Simulation summary

LuSbO<sub>4</sub> [Cmmm, No. 65]
functional: LDA
theoretical E<sub>gap</sub>: 1.49 eV

ZrTiB4 [Immm]
functional: PBEsol+DMFT
theoretical E<sub>gap</sub>: 0.00 eV

SeIBr [P1, No. 1]
functional: GW (G0W0@r2SCAN)
theoretical E<sub>gap</sub>: 2.04 eV

La<sub>2</sub>O<sub>3</sub> [Pnma, No. 62]
functional: B3LYP+SOC
theoretical E<sub>gap</sub>: 4.29 eV
measured: La2O3 (P-3m1): band gap = 5.4 eV

W<sub>2</sub>MoN<sub>3</sub> [R32, No. 155]
functional: HSE12s
theoretical E<sub>gap</sub>: 0.00 eV

AlGa<sub>5</sub>InAs<sub>7</sub> [R3m, No. 160]
functional: HISS
theoretical E<sub>gap</sub>: 1.44 eV

MoN [P6<sub>3</sub>/mmc, No. 194], at 6 GPa
functional: PBEsol
theoretical E<sub>gap</sub>: 0.00 eV
measured: MoN (P63mc) at ambient pressure: band gap = 0 eV (a metal, no gap)

ScPd2Ga [P63/mmc]
functional: HSE06
theoretical E<sub>gap</sub>: 0.00 eV